At the HSE06 level, triclinic SrGeO₃ [No. 2] shows a theoretical band gap of 5.15 eV. When SrGeO3 (cubic perovskite, Pm-3m) is measured, the band gap is 2.7 eV. At the a learned potential, harmonic, on a structure that the potential relaxed and DFT didn't level, orthorhombic ZnSc₂S [No. 63] (element: Zn) shows a lowest optical phonon at Γ (negative if imaginary) by a learned potential of 95 cm⁻¹, a highest phonon at Γ without the LO shift by a learned potential of 355 cm⁻¹, a lowest phonon among the waves that double the cell (negative if imaginary) by a learned potential of -33 cm⁻¹, a most imaginary phonon (negative, or 0 if there is none) by a learned potential of -33 cm⁻¹ and a top of the phonon spectrum by a learned potential of 355 cm⁻¹.